Computed values

1. MgO3Zn2 in Cmc21: SevenNet-0+D3(BJ) (machine-learned potential) volume 12.1 Å³/atom
2. BiSbSe2Te in R3m: r²SCAN+D3(BJ) volume 29.8 Å³/atom
3. Cu3Au-type MnPt3: MACE-MPA-0 (machine-learned potential) volume 15.2 Å³/atom; vs expt.: volume 14.80 Å³/atom (diffraction)
4. CaF6Sr2 in P-3m1: PBE+D3 volume 15.6 Å³/atom
5. rhombohedral K2O3Sn2: SevenNet-0+D3(BJ) (machine-learned potential) volume 21.1 Å³/atom; vs expt.: volume 21.28 Å³/atom (diffraction)
6. AlInO3 in R3c: LDA volume 10.0 Å³/atom
7. β-AsLiSe2: PW91 volume 22.4 Å³/atom; vs expt.: volume 21.74 Å³/atom (100 K, diffraction)
8. O4SiSn in C2: PBE volume 18.4 Å³/atom